Crystal	Symmetry	System	Method	Remark	Result	measured
intermetallic Sr₃Ni	P6₃22, #182	-	TM	doubtful: the average over energy may be far from the value at the Fermi level itself, and can even change the other way	density of states within about 0.2 eV of the Fermi level 0.591 states/eV per atom	-
C₅H₅Br₂N	Pca2₁, #29	pressurized to 3 GPa	PET-MAD-S 1.6+D3(BJ) (machine-learned potential)	doubtful: it relaxed to a cell whose proportions differ from the given one's by over 8%	volume 11.2 Å³ per atom	C5H5Br2N (Pca21) at ambient pressure: volume 13.59 Å³/atom (293 K, diffraction)
NaFeAlH6	P312	+1.5% biaxial strain in the (0001) plane, other dimensions held	WC	-	computed band gap 0.94 eV	-
strontium nickel boride (SrNi₃B)	Imma, #74	-	HSE06	-	volume 14.7 Å³ per atom	-
In₄PAsSb₂	Aem2, #39	pressurized to 0.5 GPa	PBEsol	-	volume 30.2 Å³ per atom	-
LuSF	R3̄m, #166	strained +1.12% in shear between [0001] and [112̄0]	r2SCAN	without LO-TO splitting	highest zone-center phonon frequency 473 cm⁻¹	-
C₆N₄	P2₁/c, #14	-	HSE06+BSE	-	binding energy of the lowest direct exciton 0.959 eV; energy of the lowest bright exciton 2.456 eV	-
yttrium zirconium nitride (YZrN₂)	P4/mmm, #123	-	LDA	-	computed band gap 0.00 eV	-
magnesium platinum gallium germanide (Mg₄Pt₂GaGe)	P6̄m2, #187	-	MACE-MPA-0 (machine-learned potential)	-	volume 17.9 Å³ per atom	-
GeO	P63mc	-	DD-r2SCANH	-	computed smallest direct gap 3.233 eV	-
Sn2Ge3Te5	R-3m	-	PET-OMat-S (machine-learned potential)	-	shear modulus (Hill average) 25.32 GPa; Young's modulus (Hill average) 63.05 GPa; elastic constant C11 73.30 GPa; elastic constant C12 18.04 GPa; elastic constant C13 31.95 GPa; elastic constant C33 60.28 GPa	-
Co₂BiAsS₂	P2₁, #4	-	PBEsol	-	bulk modulus 136 GPa	-